Measurements on unstrained MnB2 (P6/mmm) find a saturation moment per atom of 0.19 μB (per Mn atom, corrected for Mn3B4 impurity). PBEsol predicts that AlB2-type MnB$_2$ [P6/mmm, hexagonal] (shear strain of +2.25% between the [0001] and [11$\bar{2}$0] directions) has a net spin moment of 0.00 Bohr magnetons per atom.

PET-MAD-S 1.6+D3(BJ) (machine-learned potential) gives Sn3S4Se2 [C2/m] (-4.5% uniaxial strain along [010], other dimensions held) an E(ε) − E(0) of 20.09 meV per atom and an applied uniaxial stress (σ > 0 for tension) of -6.307 GPa.

r2SCAN gives SnGaSb [P$\bar{3}$m1, trigonal] (-1.5% [1$\bar{1}$00] uniaxial strain) an average volume per atom of 31.1 Å3/atom.

r2SCAN predicts that B$_2$AsP [R3m, rhombohedral] (1/1 superlattice) has a density of 4.181 g/cm^3, a mean distance to the closest neighbouring atom of 1.986 Å, a cell length a of 3.296 Å, a lattice constant c of 16.15 Å, a mean interatomic distance between phosphorus and its 4 nearest neighbouring atoms of 1.991 Å and a mean interatomic distance between arsenic and its 4 nearest neighbouring atoms of 2.046 Å.

DD-r2SCANH predicts that GeBiTe$_2$Se [C2, monoclinic] (under biaxial strain of -1% in the (001) plane) has a calculated min. direct gap of 0.905 eV.

PET-MAD-S 1.6+D3(BJ) (machine-learned potential) gives Sc2AlN3 [Immm] an average volume per atom of 10.2 Å3/atom.

PET-MAD-S 1.6 (machine-learned potential) predicts that AlGaB$_3$N$_5$ [R3m, rhombohedral] has a softest optical mode frequency at q = 0 (negative if unstable) of 129.1 cm^-1, a directionally averaged lattice thermal conductivity κ$_L$ at 300 K of 50.57 W/m-K, a lattice thermal conductivity perpendicular to the c axis at 300 K of 64.04 W/m-K and a lattice thermal conductivity (κ$_{xx}$ + κ$_{yy}$ + κ$_{zz}$)/3 at 300 K with one isotope per element of 53.85 W/m-K.

PET-MAD-S 1.6 (machine-learned potential) gives Al$_2$PSb [R3m, rhombohedral] (P = 2 GPa) an average volume per atom of 24.0 Å3/atom.

In the lab, ZnSiO3 (C2/c) at ambient pressure shows a volume of 11.05 Å³/atom (diffraction). rigid-ion Morse (force field) gives ilmenite-type ZnSiO$_3$ (P = 10 GPa) an average volume per atom of 8.7 Å3/atom.

rVV10 gives laitakarite (Bi$_4$Se$_2$S) (P = 3 GPa) (remark: without LO-TO splitting) a highest phonon wavenumber at q = 0 (without LO–TO splitting) of 209 cm^-1.

DD-RSH-CAM predicts that AlYI$_4$ [C2/m, monoclinic] (lattice fixed to that of YGaI$_4$) has a calculated min. direct gap of 1.587 eV.

r2SCAN predicts that Ga$_2$NiCa [Cmcm, orthorhombic] (lattice fixed to that of CaZnGa$_2$) has a calculated E$_{gap}$ of 0.00 eV.

MACE-MPA-0 (machine-learned potential) predicts that Ge$_3$Pb$_3$C$_2$ [R3m, rhombohedral] has a softest optical mode frequency at q = 0 (negative if unstable) of 20.36 cm^-1.

HSE06 gives Ga$_2$InP$_3$ [I$\bar{4}$m2, tetragonal] (under biaxial strain of -3% in the (001) plane) a calculated min. direct gap of 2.247 eV.

PBEsol gives Zn$_2$OS [Pmmn, orthorhombic] a formation enthalpy of -0.93 eV/atom.

PET-OMAD-S+D3(BJ) (machine-learned potential) gives orthorhombic AlAgO$_2$ (shear strain of +2.4% between the [001] and [010] directions) an E(ε) − E(0) of 0.642 meV per atom and a shearing stress (τ) of 0.701 GPa.

PBEsol gives TlAlMo2O8 [P-3m1] (remark: without LO-TO splitting) a highest phonon wavenumber at q = 0 (without LO–TO splitting) of 995 cm^-1.

r2SCAN predicts that In2TeS [Pmn21] (+1% uniaxial strain along [001]) has a cell length a of 4.216 Å, a b of 5.093 Å, a lattice constant c of 11.16 Å, a density of 5.396 g/cm^3, a mean distance to the closest neighbouring atom of 2.632 Å and a smallest first-neighbour distance of sulfur of 2.539 Å.

r2SCAN gives InCdLiSe$_3$ [Cm, monoclinic] (under biaxial strain of +1.2% in the (001) plane) an average volume per atom of 27.4 Å3/atom.

DD-PBE0 predicts that K2PbHfTe4 [P2/m] has a calculated E$_{gap}$ of 0.90 eV.

mBEEF gives AuTiB [P$\bar{3}$m1, trigonal] a density of states N(E) averaged over approximately E$_F$ ± 0.2 eV of 0.380 states/eV per atom.

SevenNet-l3i5 (machine-learned potential) gives LaCoAs [I41md] a K$_0$ of 91 GPa.

MACE-MPA-0 (machine-learned potential) gives PbH$_2$CdO$_2$Cl$_2$ [P3m1, trigonal] a softest optical mode frequency at q = 0 (negative if unstable) of 22.00 cm^-1.

TASK predicts that Ga$_2$CaAs$_2$O$_7$ [R32, rhombohedral] has an electron effective mass m* of 1.55 m_0.

r2SCAN predicts that chalcopyrite MgSiN$_2$ (uniaxial ε_[110] = +4.5%, ε$_⊥$ = 0) has a mean distance to the closest neighbouring atom of 1.852 Å, a smallest first-neighbour distance of silicon of 1.763 Å and a maximum first-shell Si–neighbour separation r$_{max}$ of 1.774 Å.

PET-OMat-S (machine-learned potential) gives IrAsTe [P213] an average volume per atom of 20.3 Å3/atom.

HSE06+BSE predicts that Rb2PbZnF6 [Fm-3m] has a binding energy of the lowest zero-momentum exciton of 1.460 eV, a photon energy of the first optically allowed exciton resonance of 4.857 eV and a refractive index at λ = 589 nm from the Bethe–Salpeter equation of 1.703.

HSE06 predicts that MnPtSe4 [P-1] has a net spin moment of 0.01 Bohr magnetons per atom.

PBEsol predicts that ZrCu5 [F-43m] has an average volume per atom of 13.0 Å3/atom.

EAM (force field) predicts that Pb$_4$AgNi [P4/mmm, tetragonal] (remark: without LO-TO splitting) has a highest phonon wavenumber at q = 0 (without LO–TO splitting) of 129 cm^-1.

PBEsol predicts that Ge$_5$Si$_3$ [Cm, monoclinic] has an average volume per atom of 21.6 Å3/atom.

PET-OMAD-S (machine-learned potential) predicts that AgCu6In [P-6m2] (remark: without LO-TO splitting) has a highest phonon wavenumber at q = 0 (without LO–TO splitting) of 224 cm^-1.